Simulation summary

At the WC level, a germanium-on-cobalt substitution (GeCo) in CoCuGaO4 (Imma, No. 74) (1 of 4 replaced) (remark: not the ground state) shows a mean density of states in a window of roughly ±0.4 eV centred on EF of 0.570 states/eV per atom, a spin polarization near EF of -4.31 %, a net μ_spin per cell of 8.691 μ_B and a maximum local spin moment of 2.637 μ_B.

At the DFT-LDA level, the (11-20) surface of Ti4SnC2Se (P-6m2) (8.0 Å film) (remark: doubtful: it includes the strain energy of another functional's geometry) shows a surface energy γ of 2.33 J/m2.

At the WC level, Al4Co10NiPt (Imm2, No. 44) (remark: doubtful: it includes the strain energy of another functional's geometry) shows a formation energy of -0.26 eV per atom.

At the BEEF-vdW level, the (100) face of Al3Ga2Sb5 (I-4m2, No. 119) (8.7 Å thin film) shows an ionization potential (IP) of 4.96 eV.

At the DFT (PBEsol) level, Al2Hf6N (Fm-3m, No. 225) shows a lowest zone-centre optic mode frequency (negative when imaginary) of 71.45 cm^-1.

At the MEAM (force field) level, Co4CrFe3 (Fmm2, No. 42) shows a bulk modulus of 211 GPa.

At the r2SCAN meta-GGA level, a mercury-on-copper substitution (HgCu) in BiCs4Cu2Sb (Amm2, No. 38) (1 of 8 replaced) shows a lattice parameter a of 7.045 Å, a b of 11.87 Å, a c-axis lattice parameter of 8.062 Å, a mean dopant-site bond length (CN = 2) of 2.816 Å and a relative change in mean atomic volume of 1.291 %.

According to r2SCAN meta-GGA, Ag2Au5CuIn6Sn2 (Fmm2, No. 42) has a formation energy of -0.12 eV per atom.

According to r2SCAN meta-GGA, WN (Pm-3m) has a lattice parameter a of 4.101 Å.

According to HSE06 hybrid DFT, the (110) face of CuSe3TlZr (Cmcm, No. 63) (11.0 Å thin film) has a conduction band minimum below the vacuum level of 3.89 eV.

According to r2SCAN meta-GGA, Al5Co2Ni2Ru (Amm2, No. 38) has a theoretical energy band gap of 0.00 eV.

At the r2SCAN meta-GGA level, a neutral gallium monovacancy (VGa) (site 2 of 4) in AsGa4N3 (Pmn2_1, No. 31) (32-atom cell, μi = μi(pure element)) shows a defect formation energy of 4.60 eV.

At the r2SCAN meta-GGA level, a cadmium-on-zinc substitution (CdZn) in AgMg5Zn2 (I4/mcm, No. 140) (Cd doping level: 25%) shows a mean density of states in a window of roughly ±0.4 eV centred on EF of 0.304 states/eV per atom.

At the BEEF-vdW level, a neutral sulfur monovacancy (VS) (site 1 of 4) in MoNbS2Se2 (Pm, No. 6) (24-atom cell, μi = μi(pure element)) (remark: doubtful: it includes the strain energy of another functional's geometry) shows a defect formation energy of 3.23 eV.

According to r2SCAN meta-GGA, Co4MoRhRuTa (Amm2, No. 38) has a mean atomic volume of 12.4 Å³/atom.

According to TM, a neutral indium monovacancy (VIn) (next to 3 Ag and 6 In) in Ag3Au3In2 (P3m1, No. 156) (32-atom cell, μi = μi(pure element)) (remark: doubtful: it includes the strain energy of another functional's geometry) has a defect formation energy of 0.44 eV.

At the MACE-MPA-0 (machine-learned potential) level, Au3HgPt4Zr (Fmm2, No. 42) shows a bulk modulus of 184 GPa.

At the OFR2 level, a neutral interstitial boron atom (B_i) in Al2Mg6Sr (P4/mmm, No. 123) (72-atom cell, μi = μi(pure element)) (remark: doubtful: it includes the strain energy of another functional's geometry) shows a defect formation energy of 0.96 eV.

At the GAM level, a strontium-on-lutetium substitution (SrLu) in M'-lutetium tantalate (1 of 4 replaced) shows a net μ_spin per cell of 0.998 μ_B and a maximum local spin moment of 0.088 μ_B.

At the r2SCAN meta-GGA level, a ruthenium-on-iridium substitution (RuIr) in Al4GaIr (Fddd, No. 70) (1 of 4 replaced) shows a lattice parameter a of 8.425 Å, a b of 8.443 Å, a c-axis lattice parameter of 11.78 Å, a mean dopant-site bond length (CN = 8) of 2.496 Å and a relative change in mean atomic volume of -0.050 %.

At the HSE06 hybrid DFT level, the (110) surface of Zn2SnO4 (Cmmm) (4.8 Å film) shows a surface energy γ of 0.44 J/m2.

According to DFT (PBEsol), Au8Pd2Y (C2/m, No. 12) has a bulk modulus of 158 GPa.

According to DFT-LDA, the (110) face of NbPd (P4/mmm, No. 123) (7.9 Å thin film) has a mean density of states in a window of roughly ±0.2 eV centred on EF of 1.128 states/eV per atom.

At the HSE06+D3(BJ) level, an ultrathin sheet of Hf2S8SnTi (C2/m, No. 12) (2 layers thick) shows an ionization potential (IP) of 6.99 eV.

According to HSE06 hybrid DFT, the (11-20) face of CdO6TeTi (P312, No. 149) (10.3 Å thin film) has a theoretical minimum direct band gap of 3.784 eV.

At the HSE06 hybrid DFT level, Li2TlAsS4 (I-42m) shows a formation energy of -0.73 eV per atom.

At the BEEF-vdW level, the (001) face of Ir4NiRu4 (I4/mmm, No. 139) (7.5 Å thin film) shows a work function φ of 5.42 eV.

At the rigid-ion Morse (force field) level, Ba3GeO9Si2 (R-3m, No. 166) shows a Hill shear modulus of 59.28 GPa, an isotropic Young's modulus in the Voigt–Reuss–Hill (VRH) scheme of 155.5 GPa, a single-crystal elastic constant C11 of 222.7 GPa, a single-crystal elastic constant C12 of 107.1 GPa, a single-crystal elastic constant C13 of 51.96 GPa and a single-crystal elastic constant C33 of 386.1 GPa.

According to LAK, Al2NbO8Ta (Cm, No. 8) (remark: doubtful: it includes the strain energy of another functional's geometry) has a formation energy of -3.17 eV per atom.

Measurements on CdS (F-43m) find a volume of 24.81 Å³/atom (diffraction). According to PET-OMat-S (machine-learned potential), zincblende cadmium sulphide has a mean atomic volume of 26.1 Å³/atom.

At the HSEsol level, the (100) surface of ZrNbSb (Pnma) (11.0 Å film) shows a mean density of states in a window of roughly ±0.2 eV centred on EF of 0.508 states/eV per atom.

At the r2SCAN meta-GGA level, a neutral iron monovacancy (VFe) (site 3 of 3) in Fe5Pt3 (Cmmm, No. 65) (32-atom simulation cell) shows a mean density of states in a window of roughly ±0.4 eV centred on EF of 0.666 states/eV per atom, a spin polarization near EF of -60.40 %, a net μ_spin per cell of 63.35 μ_B and a maximum local spin moment of 3.276 μ_B.